Calculated properties

When WV3O8 (Cmmm) is calculated with HSE03, the largest single-site spin moment (m_max) is 1.378 Bohr magnetons. When VSi (Cmmm) is calculated with PBE, the volumetric mass density is 5.047 g/cm3, the avg. NN distance r_NN is 2.482 Å, the cell parameter a is 3.274 Å, the lattice constant b is 4.256 Å, the lattice parameter c is 3.733 Å and the average V-site bond length (12 nearest neighbors) is 2.666 Å. When Ag2Cd (I4/mmm) (-1.5% biaxial strain in the (001) plane) is calculated with vdW-DF-cx, the calculated E_gap is 0.00 eV. We ran AM05 on CoMo2 (Fm-3m) (at 8 GPa) and found that its mean atomic volume is 14.6 A^3/atom. When monoclinic WZnO4 (+3% shear strain between [100] and [010]) is calculated with PBE, the strain energy is 0.554 meV/atom and the shear component of the stress tensor is 0.524 GPa. When Ga2B4N3P3 (P3m1) is calculated with rev-vdW-DF2, the formation energy is 0.18 eV/atom. When GaIn2P3 (Cm) (-0.5% biaxial strain in the (001) plane) is calculated with GLLB-SC, the directionally averaged hole effective mass (harmonic mean) is 0.223 mₑ. We ran PBE+D3(BJ) on Hf3ZrS6Se2 (Cm) (+1.2% biaxial strain in the (100) plane) and found that its cell parameter a is 24.13 Å, its lattice constant b is 3.683 Å, its lattice parameter c is 6.361 Å, its volumetric mass density is 5.947 g/cm3, its avg. NN distance r_NN is 2.568 Å and its smallest first-neighbour distance of hafnium is 2.543 Å. We ran LDA on Ge4SnC3 (P3m1) (+1% biaxial strain in the (0001) plane) and found that its density of electronic states g(E) within roughly 0.2 eV on either side of the Fermi level is 0.151 states/eV per atom, its strain energy is 2.611 meV/atom and its average of the two in-plane principal stresses (tension taken as positive) is 2.880 GPa. We ran GW (G₀W₀@PBEsol) on low quartz (SiO2) (+2.4% biaxial strain in the (0001) plane) and found that its calculated E_gap is 8.74 eV. Measurements on unstrained SiO2 (quartz, P3121) find a band gap of 9.0 eV (approximate). When cubic perovskite PbSnO3 (Pm-3m) (at 3 GPa) is calculated with HSE06@PBE, the calculated E_gap is 3.27 eV. Experiment gives PbSnO3 (Fd-3m) at ambient pressure a band gap of 2.8 eV (powder, UV-vis diffuse reflectance). We ran r²SCAN+rVV10 on Pt2Sn2S7Se (Cm) (+3% uniaxial strain along [100], other dimensions held) and found that its effective mass of electrons is 0.58 mₑ.